DFT results

Compound  Space group  System  measured  Theory  Computed energy gap [eV]
GaInTe2  P63mc  freestanding sheet, thickness 1 layer  -  optB86b-vdW  1.3
3R-molybdenum diselenide  -  -  MoSe2 (3-layer polytype, R3m): optical gap 1.51 eV (nanostructure, 2 layers, photoluminescence)  GLLB-SC  1.2
GeSiN2O  Cm  -  -  HSE03  4.7
ZnMgCl4  C2/m  -  -  HSE06@PBE  5.9